Simulation summary

Crystal	Space group	Case	Functional	Remark	Calculated band gap Eg [eV]	lab value
monoclinic Y2B2O4SeS	No. 8	-	evGW0@r²SCAN	-	4.8	-
monoclinic HfRh	No. 11	-	HSE06	doubtful	0.0	HfRh (phase not stated): band gap = 0 eV (a metal, no gap)
monoclinic InOF	No. 14	-	vdW-DF-cx	-	1.1	-
tetragonal IrCuIn4	No. 123	-	HSE06	-	0.0	-
tetragonal Li2GeN2	No. 139	-	AM05	-	1.2	-
trigonal ordered In0.5Al0.5Sb	No. 156	biaxial ε∥ = +1.5%, (11-20) plane	HSE12s	-	0.8	-
AuSnSb2	Cmmm	at 2 GPa	TM	-	0.0	-
cubic CuBC4N4	No. 215	+2.4% (111) biaxial strain, out-of-plane dimension fixed	HISS	-	5.4	-
tetragonal Ir5Cd	No. 123	constrained to the Pt5Cd lattice	LDA	-	0.0	-
orthorhombic AuPdSn	No. 31	constrained to the AuInSn lattice	PBEsol	-	0.0	-
orthorhombic Hg7Cu	No. 69	-	HSE06	-	0.0	-
trigonal Hg4Zn2S3Se3	No. 156	-	PBEsol+U	-	0.0	-
argyrodite Li6PO5Br	-	constrained to the Li6PO5Cl lattice	HSE06	-	7.1	-
monoclinic Al2GaPO7	No. 8	-	PBEsol	-	4.5	-
rhombohedral Ti2Ta3	No. 166	-	OFR2	-	0.0	-
α-GeSe	-	ε_[010] = -1%, uniaxial	r²SCAN+rVV10	-	1.0	unstrained GeSe (orthorhombic distorted rocksalt, Pnma): band gap = 1.1 eV
cubic W3Co	No. 223	constrained to the V3Co lattice	PBEsol+DMFT	-	0.0	-
monoclinic CsLiZnS2	No. 15	-	HSE06	-	3.9	-
cubic OsGe	No. 198	constrained to the OsSi lattice	HSE06	-	1.0	-
CsBrF2	Pnnm	+1.5% biaxial strain in the (010) plane, other dimensions held	WC	-	3.4	-
hexagonal V2Pt3Ir3	No. 187	-	LDA	-	0.0	-
triclinic CuPbAsO4	No. 2	biaxial ε∥ = +0.75%, (001) plane	PBEsol	doubtful: a label or description may not fit the structure that was computed	1.9	-
rhombohedral CdPbF6	No. 148	-	HSE12s	-	4.7	-
CaSnO3	Cmcm	+1% uniaxial strain along [100]	GW (G₀W₀@PBEsol)	-	4.1	unstrained CaSnO3 (perovskite, Pnma): optical gap = 4.44 eV
trigonal As5P3	No. 156	+3% [11-20] uniaxial strain, lateral dimensions fixed	rVV10	-	0.0	-
orthorhombic TiPtZn	No. 63	constrained to the HfPtZn lattice	HSE06	-	0.0	-
ZnTe	P6422	+1.5% uniaxial strain along [0001]	DD-RSH-CAM	-	1.4	unstrained ZnTe (F-43m): band gap = 2.39 eV (2 K)
monoclinic ordered Cs0.25Rb0.75Br2	No. 8	-	PBEsol	-	1.9	-
tetragonal ordered MgSn0.5Si0.5N2	No. 121	at p = 5 GPa	HSE06	-	2.9	-
rhombohedral In7As2Sb5	No. 160	+1.5% [11-20] uniaxial strain, lateral dimensions fixed	r2SCAN	-	0.0	-
rhombohedral BaPbS2	No. 166	-	B1WC	-	2.6	-
monoclinic In2SnCl2Br2	No. 12	-	M08-HX	-	4.1	-